According to DFT-PBEsol, TiNbCo4Al2 [Pmm2] (+1% uniaxial strain along [001]) has a d_max from Ti to its first coordination shell of 2.747 Å and a mean transverse strain ε_trans of -0.386 %.

According to PBE0@PBE, MgSnN₂ (magnesium tin nitride) [R3̄m] has a theoretical band gap E_g of 3.64 eV. When MgSnN2 (alloy, Fm-3m) is measured, the band gap is 2.3 eV.

At the DFT (LDA) level, AgCuCl2 [P3m1] (+2.4% biaxial strain in the (0001) plane) shows a direction-averaged hole mass m_h (harmonic mean) of 0.616 m_e, an E(ε) − E(0) of 2.254 meV atom⁻¹ and a mean biaxial stress (tension positive) of 0.841 GPa.

According to DFT-PBEsol, Al₃PAsSb [P3m1] has a theoretical smallest valence-to-conduction band gap at the same k-point of 0.599 eV.

At the DFT-PBE level, intermetallic TiOs [Pm3̄m] (on the lattice of HfOs) (remark: doubtful) shows an average band velocity magnitude at E_F of 4.809 10⁵ m/s.

At the DFT-PBE level, HgRuP₂ (mercury ruthenium phosphide) [R3m] shows a mean density of states in a window of roughly ±0.2 eV centred on E_F of 0.793 states/eV per atom and an average band velocity magnitude at E_F of 3.728 10⁵ m/s.

At the DFT-PBEsol level, Cd₄Rh₂HgSi (cadmium rhodium mercury silicide) [R3m] shows a mean density of states in a window of roughly ±0.2 eV centred on E_F of 0.377 states/eV per atom.

According to PET-OMat-S (machine-learned potential), HfZrO₄ (hafnium zirconium oxide) [P4̄m2] (+1.5% biaxial strain in the (001) plane, other dimensions held) has an E(ε) − E(0) of 8.938 meV atom⁻¹ and a mean biaxial stress (tension positive) of 8.088 GPa.

According to DFT-HSE06, CrMoO₆ (chromium molybdenum oxide) [Pm] (on the lattice of WMoO6) (remark: doubtful) has a theoretical smallest valence-to-conduction band gap at the same k-point of 2.347 eV.

At the DFT-PBEsol level, Pb₂HfSnO₆ (lead hafnium tin oxide) [I4mm] shows a theoretical smallest valence-to-conduction band gap at the same k-point of 2.651 eV.

According to SevenNet-l3i5 (machine-learned potential), ReO3-type WO₃ (-4.5% uniaxial strain along [001], other dimensions held) has an E(ε) − E(0) of 61.87 meV atom⁻¹ and an applied uniaxial stress (σ > 0 for tension) of -32.70 GPa.

According to WC, InAlO₃ (indium aluminum oxide) [C2/m] (+1.5% uniaxial strain along [001]) (remark: doubtful) has a direction-averaged hole mass m_h (harmonic mean) of 3.663 m_e.